DFT results

## 6H-silicon carbide
DD-PBE0 results
calculated E_gap: 3.02 eV
experimental value: band gap 3.05 eV (6H)

## Zn4Se3Te in Cm
DD-PBE0 results
calculated E_gap: 1.76 eV

## ordered Mg0.75Zn0.25O in P-6m2, +1.5% biaxial strain in the (0001) plane
DSH results
calculated E_gap: 5.66 eV

## SnWS2Se2 in Cm
SCAN+rVV10 results
calculated E_gap: 0.00 eV

## CaReF6 in R-3
hybrid DFT (HSE06) results
calculated E_gap: 4.06 eV

## NaSr4B3N6 in Im-3m, on the lattice of NaBa4B3N6
SG4 results
calculated E_gap: 1.58 eV

## LaPdAsF in P4/nmm
PBEsol+DMFT results
calculated E_gap: 0.00 eV

## Pb2SnSe3 in P21/m, on the lattice of Pb2SnS3
DFT (r2SCAN) results
calculated E_gap: 0.00 eV
experimental value: Pb2SnSe3 (alloy, Fm-3m): band gap 0.1 eV (film, doped, 2 K, infrared Landau-level magneto-spectroscopy)